Simulation summary

1. barium actinium neptunium nitride Ba<sub>2</sub>AcNpN<sub>4</sub> (P2/m): r²SCAN magnetization 0.13 T, electron spin polarisation at ε<sub>F</sub> 49 %
2. La-Pt-Ag compound La<sub>3</sub>PtAg (C2/m): r²SCAN magnetization 0.010 T, electron spin polarisation at ε<sub>F</sub> 5 %
3. Mn-Ag-Zn compound MnAg<sub>3</sub>Zn<sub>4</sub> (P4/mmm): r²SCAN magnetization 0.35 T, electron spin polarisation at ε<sub>F</sub> -13 %
4. TiCo4Zn (F-43m): r²SCAN magnetization 0.88 T, electron spin polarisation at ε<sub>F</sub> -55 %
5. Sc-Mg compound Sc<sub>7</sub>Mg<sub>2</sub> (P-31m): r²SCAN magnetization 0.17 T, electron spin polarisation at ε<sub>F</sub> -45 %
6. Fe-Au compound FeAu<sub>4</sub> (I4/mmm): r²SCAN magnetization 0.45 T, electron spin polarisation at ε<sub>F</sub> -36 % [experiment: FeAu4 (alloy, Fm-3m): saturation moment per atom 0.52 μB (saturation magnetisation at 5 K)]
7. Ti-Ir-Cu compound TiIr<sub>2</sub>Cu (P4/mmm): r²SCAN magnetization 0.075 T, electron spin polarisation at ε<sub>F</sub> -35 %
8. V-Mn-Fe compound VMnFe<sub>2</sub> (P4/mmm): r²SCAN magnetization 1.24 T, electron spin polarisation at ε<sub>F</sub> 0.0 %
9. barium yttrium rhenium oxide Ba<sub>3</sub>Y<sub>2</sub>ReO<sub>9</sub> (P-3m1): r²SCAN magnetization 0.050 T, electron spin polarisation at ε<sub>F</sub> 100 %
10. NbMoFe4 (F-43m): r²SCAN magnetization 1.44 T, electron spin polarisation at ε<sub>F</sub> 10 %
11. CsEu(SeO<sub>4</sub>)<sub>2</sub> (R-3): r²SCAN magnetization 0.31 T
12. strontium manganese nickel arsenide Sr<sub>2</sub>MnNi<sub>3</sub>As<sub>4</sub> (P-4m2): r²SCAN magnetization 0.25 T, electron spin polarisation at ε<sub>F</sub> 13 %